Calculated properties

| compound | space group | system | theory | remark | result | experiment |
|---|---|---|---|---|---|---|
| KAl2NbO6 | C2/c | - | DFT-PBEsol | - | effective mass of electrons 0.71 mₑ | - |
| NaCl-type PuSb | - | - | DFT (r2SCAN) | - | net magnetization 2.51 Bohr magnetons per atom | saturation moment per atom = 0.34 μB (single crystal, 5 K, SQUID magnetization) |
| HfTaNbC3 (hafnium tantalum niobium carbide) | P3m1 | - | DFT (r2SCAN) | - | length of lattice vector a 3.154 Å; lattice constant c 16.10 Å | - |
| SrLaTi2O6 | P4/mmm | - | DFT (r2SCAN) | - | length of lattice vector a 3.931 Å; lattice constant c 7.845 Å; density 5.729 g/cm^3; mean nearest-neighbour (NN) spacing 2.120 Å; mean interatomic distance between strontium and its 12 nearest neighbouring atoms 2.816 Å | - |
| WMo2VTe8 (tungsten molybdenum vanadium telluride) | Pmm2 | neutral Te vacancy (site 3 of 4), cell size N_atoms = 24 | r²SCAN+rVV10 | doubtful: the cell, or its vacuum, may be too small for this result | mean radial shift ⟨Δr⟩ of the defect's first neighbours (negative if inward) 0.499 Å; largest host-atom relaxation distance 1.703 Å | - |
| AgCl4 (silver chloride) | C2/m | - | HSE06+D3(BJ) | - | calculated VBM–CBM gap 0.00 eV | - |
| Li2NbO3 (lithium niobium oxide) | C2/m | (010) surface plane, slab thickness = 4.4 Å | r²SCAN+D3(BJ)-ATM | - | γ_surf 2.09 J m⁻² | - |
| TaWMoP3 (tantalum tungsten molybdenum phosphide) | P-6m2 | - | rev-vdW-DF2 | - | mean density of states in a window of roughly ±0.4 eV centred on EF 0.431 states/eV per atom | - |
| Ta-Nb-Sn compound TaNbSn | I4mm | (100) surface plane, slab thickness = 7.0 Å | HISS+SOC | - | mean density of states in a window of roughly ±0.2 eV centred on EF 0.506 states/eV per atom | - |
| Pt5PdSe12 | C2/m | Br substituting for Se (site 4 of 4), 1 in 24 | r²SCAN+D3(BJ) | - | mean density of states in a window of roughly ±0.4 eV centred on EF 0.187 states/eV per atom | - |
| Mg2CdZnO4 | P3m1 | - | MACE-MPA-0 (machine-learned potential) | without LO-TO splitting | highest Γ-point phonon frequency 572 cm-1 | - |
| ximengite (BiPO4) | - | As dopant on a P site, 1/6 substitution | DFT-PBEsol | - | substitution energy E_sub 3.97 eV | - |
| Ir4InSe8 (iridium indium selenide) | I-4m2 | neutral antisite In on the Se sublattice (3-fold site), cell size N_atoms = 26 | DFT (r2SCAN) | - | mean density of states in a window of roughly ±0.4 eV centred on EF 0.205 states/eV per atom | - |
| VB (vanadium boride) | Pnma | neutral vanadium vacancy, cell size N_atoms = 32 | hybrid DFT (HSE06) | - | mean density of states in a window of roughly ±0.4 eV centred on EF 0.268 states/eV per atom | - |
| La5InTe4 (lanthanum indium telluride) | I4/m | neutral Te vacancy, cell size N_atoms = 30 | hybrid DFT (HSE06) | - | mean density of states in a window of roughly ±0.4 eV centred on EF 0.424 states/eV per atom | - |
| Mo2RhNi | I4/mmm | (100) surface, 7.5 Å film | rMS-RPBEl | - | workfunction 4.20 eV | - |